DFT results

Compound  Symmetry  Case  Theory  Atomic volume [Å³/atom]  observed
NiAs-type IrSn  P63/mmc  -  PBE  19.9  volume = 19.05 Å³/atom (diffraction)
rhombohedral Y$_2$InAl$_2$N$_5$  R3m  -  PBEsol  11.6  -
tetragonal Nb$_2$Ir$_3$Co$_3$  P$\bar{4}$m2  -  PBEsol  13.2  -
antiperovskite Sr$_3$SnO  Pm$\bar{3}$m  -3% uniaxial strain parallel to [110]  r2SCAN  26.8  -